{"formula": "CsCN₅O₂", "sg": "Cc, no. 9", "xc": "GW (G0W0@PBE)", "calculated direct gap Eg,dir [eV]": 6.447}
{"formula": "monoclinic ZrO₂", "sg": "P2₁/c, no. 14", "case": "-4.5% uniaxial strain along [001], other dimensions held", "xc": "HSE06@PBE", "calculated direct gap Eg,dir [eV]": 5.931, "expt.": "unstrained ZrO2 (monoclinic, P21/c): smallest direct gap = 5.3 eV (electron energy loss spectroscopy)"}
{"formula": "Al₈P₅As₃", "sg": "Amm2, no. 38", "xc": "HSE06 hybrid DFT", "calculated direct gap Eg,dir [eV]": 2.123, "reciprocal of the direction-averaged inverse hole effective mass [m0]": 0.317, "G_VRH [GPa]": 48.44, "VRH-averaged elastic modulus E [GPa]": 122.1, "Hill-averaged Poisson ratio": 0.260, "empirically predicted hardness HV [GPa]": 7.314}
{"formula": "α-PbO2-type SnO2", "sg": "Pbcn", "xc": "HSE06 hybrid DFT", "remark": "doubtful: two programs disagree under PBEsol", "calculated direct gap Eg,dir [eV]": 3.196, "expt.": "SnO2 (Pbcn): band gap = 3.74 eV (film, optical transmission)"}